{"formula": "orthorhombic GeS2", "sg": "Fdd2", "xc": "PBE0", "remark": "it relaxed far from the starting structure", "cell volume per atom [Å³ per atom]": 28.8, "experiment": "volume 24.82 Å³/atom (diffraction)"}
{"formula": "marcasite-type RuP2", "sg": "Pnnm", "xc": "LAK", "cell volume per atom [Å³ per atom]": 14.9, "experiment": "volume 14.42 Å³/atom (diffraction)"}
{"formula": "rhombohedral LaAlO3", "sg": "#167", "xc": "PBE0", "cell volume per atom [Å³ per atom]": 10.8, "experiment": "volume 10.85 Å³/atom (diffraction)"}
{"formula": "BaLa2In2S7", "sg": "#55", "xc": "r2SCAN0", "cell volume per atom [Å³ per atom]": 24.7}